Calculated properties

When IrNi₃B₂ (C2/m) is calculated with PBEsol, the E_form is -0.23 eV per atom.
We ran EV93 on a (10-10) film of Sr2RhGa6 (about 10 Å thick (on the ordered crystal's own axes)) and found that its calculated E_g is 0.00 eV.
When Sc₃Ni₈Sn (Cm) is calculated with vdW-DF-C09, the D(E) averaged from about 0.4 eV below to about 0.4 eV above E_F is 0.878 states/eV per atom.
We ran PBEsol on a W dopant on a Nb site (W_Nb) in ZrTaNb₂ (P4/mmm) (dopant: W, 25%) and found that its D(E) averaged from about 0.4 eV below to about 0.4 eV above E_F is 1.390 states/eV per atom.
When RuCoZn₆ (Pmm2) is calculated with HSE06, the D(E) averaged from about 0.4 eV below to about 0.4 eV above E_F is 0.323 states/eV per atom.
When tetragonal strontium titanate (I4/mcm) is calculated with HSE06, the calculated largest energy gap near the Fermi level is 3.353 eV and the calculated energy gap between occupied and unoccupied states is 3.353 eV. As measured, it has a band gap of 3.26 eV (perovskite, single crystal, 3 K, optical absorption).
When a (110)-oriented BaScAgS₂Se surface (Cmcm) (thickness t = 3.8 Å) is calculated with HSE06, the VBM depth below vacuum is 4.91 eV.
We ran r2SCAN on a Nb dopant on a Cr site (Nb_Cr) in Ag₂Cr₂O₇ (silver dichromate) (C2/m) (1/6 substitution) and found that its cell parameter a is 7.218 Å, its lattice constant b is 8.975 Å, its c-axis length is 5.046 Å, its average distance from the impurity site to the 4 nearest atoms is 1.864 Å and its change in cell volume per atom is 0.789 %.
We ran rev-vdW-DF2 on YNiGa (Pnma) and found that its D(E) averaged from about 0.4 eV below to about 0.4 eV above E_F is 0.708 states/eV per atom.
When the (100) surface of Li4CuNBr2 (Immm) (7.3 Å film) is calculated with r2SCAN+D4, the surface energy per unit area is 0.85 J m-2.
When a (110)-cut slab of Ta₈Zn (thickness ~14 Å, Nb replacing the outermost Ta atoms) is calculated with PBEsol, the D(E) averaged from about 0.2 eV below to about 0.2 eV above E_F is 0.951 states/eV per atom.
We ran PET-OMAD-S (machine-learned potential) on Nb₅Ga₃ (I4/mcm) and found that its V/N is 16.5 Å³/atom. Experiment gives it a volume of 16.78 Å³/atom (diffraction).
When La₂Au₆Al (P3̄m1) is calculated with SevenNet-l3i5 (machine-learned potential), the E_form is -0.72 eV per atom.
We ran PET-OMat-S+D3(BJ) (machine-learned potential) on S substituting for Sb (site 3 of 3) in InAl5As3Sb3 (P3m1) (1 in 9) and found that its substitution energy is -1.13 eV.
We ran r2SCAN0 on a Ti dopant on a Se site (Ti_Se) in β-indium monoselenide (1/16 substitution) and found that its calculated largest energy gap near the Fermi level is 1.299 eV and its calculated energy gap between occupied and unoccupied states is 1.299 eV. Measurements on undoped InSe (P63/mmc) find a band gap of 1.27 eV (300 K, optical absorption).
We ran Stillinger-Weber (force field) on ordered ZnS₀.₇₅Te₀.₂₅ (I4̄2m) and found that its isotropic shear modulus μ (Hill approximation) is 34.67 GPa, its E_Hill is 91.51 GPa, its elastic stiffness constant C11 is 120.3 GPa, its elastic stiffness constant C12 is 66.82 GPa, its elastic stiffness constant C13 is 67.13 GPa and its elastic stiffness constant C33 is 119.2 GPa.
We ran r2SCAN on Ba₂VN₃ (Cmce) and found that its cell parameter a is 5.886 Å, its lattice constant b is 11.58 Å and its c-axis length is 12.99 Å. When it is measured, a = 5.861, b = 11.463, c = 12.912 Å (powder X-ray diffraction, on the paper's own axes).
We ran HSE06+D3(BJ) on ordered In₀.₇₅Ga₀.₂₅Se₀.₅S₀.₅ (P3m1) and found that its calculated largest energy gap near the Fermi level is 1.415 eV and its calculated energy gap between occupied and unoccupied states is 1.415 eV.
We ran r2SCAN+rVV10 on RbTiSe₂ (C2/c) and found that its net magnetic moment μ is 0.25 Bohr magnetons per atom.
We ran r2SCAN on Mg₂RhAl₃ (R3̄m) and found that its cell parameter a is 5.273 Å and its c-axis length is 12.45 Å.
When USb2O6 (C2/m) is calculated with DD-r2SCANH, the calculated largest energy gap near the Fermi level is 2.926 eV and the calculated energy gap between occupied and unoccupied states is 2.926 eV.
When a (112̄0)-oriented NaCuBrI surface (P3m1) (thickness t = 4.3 Å) is calculated with HSE06, the electron affinity is 2.18 eV.
When an Al dopant on a Ge site (Al_Ge) in NaGeSbO₅ (C2/c) (1/6 substitution) is calculated with r2SCAN, the total spin magnetic moment of the cell is 1 μB and the maximum atom-resolved spin moment is 0.142 μB.
When a Ta dopant on a vanadium site (Ta_V) in Ti₅VN₃ (Cmmm) (1/4 substitution) is calculated with PBEsol+DMFT, the largest long-lived d-shell local moment in the paramagnetic state is 0.380 μB and the max. instantaneous d moment is 1.948 μB.
We ran rev-vdW-DF2 on a (010)-oriented MoRuGe₄ surface (P2₁/m) (thickness t = 7.0 Å) and found that its D(E) averaged from about 0.2 eV below to about 0.2 eV above E_F is 0.400 states/eV per atom.
We ran PBEsol+U on W₂OsTe₄ (P1̄) and found that its electron effective mass m* is 0.72 mₑ.
When Ba3Sc2Bi4 (C2/m) is calculated with PBEsol (remark: doubtful: the gap is so narrow that the bands may be inverted), the direction-averaged hole mass m_h (harmonic mean) is 0.413 mₑ.
When neutral antisite Ga on the As sublattice (Ga_As) (site 2 of 3) in InGa₂As₃ (P4̄m2) (24-atom supercell, referenced to the pure elements) is calculated with HSE06 (remark: doubtful: it includes the strain energy of another functional's geometry), the energy of formation is 2.28 eV.
When neutral antisite Ga on the Al sublattice (Ga_Al) (next to 1 N) in Ga₃Al₃NAs₅ (Pm) (supercell size: 24 atoms) is calculated with PBEsol, the D(E) averaged from about 0.4 eV below to about 0.4 eV above E_F is 0.035 states/eV per atom.
When a (001)-oriented YIrO₄ surface (P2₁/c) (thickness t = 10.8 Å) is calculated with SCAN+rVV10, the electron work function is 4.85 eV.
When a (001)-oriented ScHf₄N₄ surface (I4/m) (thickness t = 9.0 Å) is calculated with r2SCAN+D3(BJ)-ATM+SOC (remark: doubtful: it includes the strain energy of another functional's geometry), the surface energy per unit area is 1.87 J m-2.
When a (001)-oriented VGe₂O₆ surface (C2/c) (thickness t = 5.2 Å) is calculated with HSE06, the maximum atom-resolved spin moment is 0.166 μB.